At the PBEsol level, ZnCu₂Ge (space group Fm3̄m, cubic) shows a volume of 13 Å³/atom.
At the LDA level, KYSe₂ (space group R3̄m, rhombohedral) shows a volume of 27 Å³/atom.
According to PBEsol, epsilon-TiH2 (space group I4/mmm) has a volume of 7 Å³/atom. Experimentally, TiH2 (I4/mmm) has a volume of 7.25 Å³/atom (diffraction).
According to PBEsol+D3(BJ), AlBAs₂ (space group R3m, rhombohedral) ((0001)-plane biaxial strain: +0.8%) has a volume of 18 Å³/atom.